Simulation summary

spinel Zr₃N₄
functional: r2SCAN meta-GGA
calculated lowest direct bandgap: 1.149 eV
lab value: Zr3N4 (cubic (c-Zr3N4), I-43d): band gap 1.6 eV

Ba₂AuSb [Fm3̄m], biaxially strained by +4.5% in the (001) plane, cell otherwise fixed
functional: r2SCAN meta-GGA
strain energy: 34.23 meV per atom
average in-plane normal stress (+ tensile, − compressive): 3.285 GPa

In4AlPAs4 [Imm2], +2% uniaxial strain along [100]
functional: r2SCAN meta-GGA
lowest q = 0 optical phonon frequency ν_opt (minus sign if imaginary): 47.66 cm^-1

AuScS₂ [R3̄m], in the AuAlS₂ lattice
functional: r2SCAN meta-GGA
mean NN distance: 2.271 Å
mean Sc-site bond distance (CN = 6): 2.457 Å

VIr₂Zn [P4/mmm]
functional: MACE-MPA-0 (machine-learned potential)
heat of formation: -0.40 eV per atom

ordered Ba₀.₅Sr₀.₅CuZn [P3̄m1]
functional: HSE06 hybrid DFT
atomic volume: 26.0 Å^3/atom

CrRu₂ [I4/mmm]
functional: DFT (PBEsol)
atomic volume: 12.8 Å^3/atom

CaZnGa2Al [I-4m2], +3% biaxial strain in the (001) plane
functional: r2SCAN meta-GGA
remark: doubtful
strain energy: 14.40 meV per atom

LaPtSi [I4₁md], biaxially strained by -1.5% in the (001) plane, cell otherwise fixed
functional: PET-OMat-S (machine-learned potential)
lowest q = 0 optical phonon frequency ν_opt (minus sign if imaginary): 67.70 cm^-1

AlGeP [P3m1]
functional: LAK
harmonic average of the effective mass of holes over crystal directions: 0.206 m0

Cs₂MoOF₅ [I4mm]
functional: DFT-LDA
remark: without LO-TO splitting
maximum zone-center phonon frequency (no LO-TO splitting): 953 cm^-1

NiAs-type AlAs [P63/mmc], -2.4% biaxial strain in the (0001) plane
functional: PET-MAD-S 1.6 (machine-learned potential)
atomic volume: 17.7 Å^3/atom
lab value: unstrained AlAs (F-43m): volume 22.67 Å³/atom (diffraction)

Ti₃Ga [Pm3̄n]
functional: PET-OMAD-S (machine-learned potential)
isotropic shear modulus μ (Hill approximation): 52.19 GPa
E_Hill: 135.5 GPa
C11: 201.8 GPa
C12: 67.19 GPa
C44: 43.98 GPa
isotropic Poisson ratio (VRH): 0.298

TiMnCoSn [F4̄3m], under biaxial strain of +3% in the (001) plane
functional: HSE06 hybrid DFT
remark: without LO-TO splitting
maximum zone-center phonon frequency (no LO-TO splitting): 288 cm^-1

Cd6Zn2SSe7 [P3m1], +4.5% biaxial strain in the (0001) plane
functional: r2SCAN meta-GGA
calculated electronic band gap: 1.10 eV

RbTlCuAuI₄ [C2], uniaxially strained by +0.5% along [100]
functional: HSE06 hybrid DFT
calculated lowest direct bandgap: 3.750 eV
strain energy: 0.049 meV per atom
stress along the uniaxial loading direction (positive for tension): 0.051 GPa